{"compound": "Ba", "space_group": "Fm-3m", "system": "(111) surface, 10.7 Å film", "method": "PBEsol", "work function φ [eV]": 2.4, "expt.": "Ba (Im-3m): work function 2.49 eV (average of many determinations)"}
{"compound": "rhombohedral BP (11-20) surface", "space_group": "#166", "system": "8.1 Å thin film", "method": "HSE06", "theoretical electronic band gap [eV]": 1.1, "expt.": "bulk BP (zincblende, F-43m): band gap 2.1 eV (300 K)"}
{"compound": "HfTi3O8", "space_group": "Immm", "method": "GFN1-xTB (tight binding)", "cell volume per atom [Å³ per atom]": 10}
{"compound": "FeAsTe3", "system": "ultrathin sheet", "method": "PBE", "largest atomic spin magnetic moment [Bohr magnetons]": 0.743}
{"compound": "wurtzite CdTe (10-10) surface", "system": "12.1 Å thin film", "method": "HSE06@PBE", "E_vac − E_CBM [eV]": 3.9, "expt.": "CdTe (zinc blende, F-43m): electron affinity 4.3 eV"}
{"compound": "orthorhombic In5NP3As", "space_group": "#44", "method": "HSE06", "theoretical electronic band gap [eV]": 0.5}
{"compound": "monoclinic Cd5HgS3Te3", "space_group": "#6", "system": "Va(Te)^0 (site 2 of 3), supercell of 24 atoms", "method": "HSE06@PBE", "theoretical widest band gap in the vicinity of the Fermi level [eV]": 0.884, "theoretical energy gap between occupied and unoccupied states [eV]": 0.884}
{"compound": "monoclinic WMoS2Se2", "space_group": "#8", "system": "ultrathin sheet, number of layers: 3", "method": "PET-OMAD-S+D3(BJ) (machine-learned potential)", "energy of cleavage [J m⁻²]": 0.9}
{"compound": "zircon-type HfSiO4 (110) surface", "system": "11.6 Å thin film", "method": "r²SCAN+D3(BJ)-ATM", "theoretical electronic band gap [eV]": 5.2, "expt.": "bulk HfSiO4 (amorphous): band gap 6.0 eV"}
{"compound": "2H-WSe2", "system": "Va(Se)^0, Se-rich chemical potentials, 24 atoms per supercell, biaxial ε∥ = +0.8% in (0001)", "method": "PBE+D3(BJ)", "defect formation energy [eV]": 3.3}
{"compound": "Mo", "space_group": "Im-3m", "system": "(001) surface, 6.3 Å film", "method": "WC", "theoretical electronic band gap [eV]": 0.0, "expt.": "bulk Mo (Im-3m): band gap 0 eV (a metal, no gap)"}
{"compound": "stishovite (SiO2)", "space_group": "P42/mnm", "system": "(100) surface, 10.6 Å film", "method": "r²SCAN+D3(BJ)", "ionization potential (IP) [eV]": 9.1, "expt.": "SiO2 (amorphous): ionisation energy 9.4 eV"}